Calculated properties

Crystal & Space group & Method & Calculated widest gap near the Fermi level [eV] & Calculated gap between filled and empty levels [eV] & experiment \\
\hline
Ba$_{2}$ZrSnO$_{6}$ & Fm$\bar{3}$m & HSE06 & 5.869 & 5.869 & BaZr0.5Sn0.5O3 (alloy, Pm-3m): band gap 4.2 eV (UV-vis diffuse reflectance at room temperature) \\